First-principles data

| Formula | Symmetry | System | Method | Remark | Volume [Å³ per atom] | measured |
|---|---|---|---|---|---|---|
| CaCN2 | P63/mmc | - | AM05 | - | 14.6 | CaCN2 (R-3m): volume = 14.54 Å³/atom (diffraction) |
| CsTaOBr4 | C2, No. 5 | - | DFT-PBEsol | - | 29.9 | - |
| Nb2S | P4/nmm | - | BEEF-vdW | - | 17.8 | - |
| HfMoB4 | Immm, No. 71 | - | r²SCAN+D3(BJ)-ATM+SOC | - | 9.2 | - |
| Ru2Ni3 | C2/m, No. 12 | - | MACE-MPA-0 (machine-learned potential) | - | 12.3 | - |
| Nb4S7Se | Cm, No. 8 | - | rVV10 | - | 20.6 | - |
| MgLaSn | P6_3/mmc, No. 194 | - | hybrid DFT (HSE06) | - | 27.6 | - |
| ε-TiO | - | under biaxial strain of -2.4% in the (10-10) plane | GFN1-xTB (tight binding) | - | 9.8 | unstrained TiO (Fm-3m): volume = 9.89 Å³/atom (diffraction) |
| Li2GeO3 | P2_12_12_1, No. 19 | - | hybrid DFT (HSE06) | - | 11.1 | Li2GeO3 (Cmc21): volume = 10.66 Å³/atom (diffraction) |
| HfTiNi2Ge4 | P4mm | at 10 GPa | r²SCAN-L | - | 14.3 | - |
| Ge2Si2C | R3m | - | DFT (r2SCAN) | - | 16.9 | - |
| CdTiN2 | R-3m, No. 166 | - | MACE-MPA-0 (machine-learned potential) | - | 11.6 | - |
| HfGeO4 | Pmn2_1, No. 31 | - | PET-OMat-S (machine-learned potential) | - | 11.2 | HfGeO4 (I41/a): volume = 10.34 Å³/atom (diffraction) |
| CaSc2SnO6 | R3, No. 146 | - | r²SCAN+D3(BJ) | - | 12.3 | - |
| MgRh2In | Fm-3m | - | DFT-PBEsol | - | 15.4 | - |
| VBrCl | P3m1, No. 156 | - | HSE06+D3(BJ) | not the ground state | 22.7 | - |